First-principles data

| Compound | Space group | Case | expt. | Method | Remark | Result |
|---|---|---|---|---|---|---|
| niobium pentafluoride | C2/m, #12 | - | a = 9.486, b = 14.297, c = 4.989 Å (single crystal, 100 K, single-crystal XRD, on the paper's own axes) | RPBE | it relaxed far from the starting structure | unit cell dimension a 10.954 angstrom; unit-cell parameter b 15.593 angstrom; unit cell dimension c 6.332 angstrom; lattice angle β 85.61 deg |
| LiBa₄Ga₅Se₁₂ | P4̄2₁c, #114 | - | a = 13.591, c = 6.515 Å (93 K, diffraction) | hybrid DFT (HSE06) | - | unit cell dimension a 13.756 angstrom; unit cell dimension c 6.534 angstrom |
| magnesium aluminate spinel | - | - | a = 8.103 Å (spinel) | SCAN | - | unit cell dimension a 8.063 angstrom |
| full-Heusler Ru₂TiSn | - | - | - | DFT (LDA) | - | unit cell dimension a 6.175 angstrom |
| half-Heusler LuPtBi | F-43m | - | a = 6.586 Å (295 K, powder X-ray diffraction refinement) | rVV10 | - | unit cell dimension a 6.738 angstrom |
| cooperite (platinum(II) sulfide) | - | - | a = 3.47, c = 6.11 Å (X-ray powder diffraction) | AM05 | - | unit cell dimension a 3.484 angstrom; unit cell dimension c 6.043 angstrom |
| tellurobismuthite (bismuth telluride) | - | - | a = 4.38, c = 30.57 Å | DFT-PBE | - | unit cell dimension a 4.441 angstrom; unit cell dimension c 33.145 angstrom |
| beta-strontium cyanamide | R3̄m, #166 | - | a = 3.973, c = 15.028 Å (293 K, diffraction) | vdW-DF-cx | - | unit cell dimension a 3.945 angstrom; unit cell dimension c 15.121 angstrom |
| heptachromium tricarbide | Pnma, #62 | - | a = 4.526, b = 7.01, c = 12.142 Å (diffraction, on the paper's own axes) | SCAN | - | unit cell dimension a 4.468 angstrom; unit-cell parameter b 6.820 angstrom; unit cell dimension c 12.040 angstrom |
| rock-salt thulium monotelluride | Fm3̄m, #225 | 4f in valence | a = 6.338 Å (diffraction) | hybrid DFT (HSE06) | - | unit cell dimension a 6.413 angstrom |
| CaB₃O₃(OH)₅·4H₂O | P2₁/c, #14 | - | - | rev-vdW-DF2 | it relaxed far from the starting structure | unit cell dimension a 8.354 angstrom; unit-cell parameter b 11.378 angstrom; unit cell dimension c 10.925 angstrom; lattice angle β 113.27 deg |
| tetragonal WSi2 | I4/mmm | - | a = 3.212, c = 7.88 Å (tetragonal) | DFT-PBEsol | - | unit cell dimension a 3.203 angstrom; unit cell dimension c 7.815 angstrom |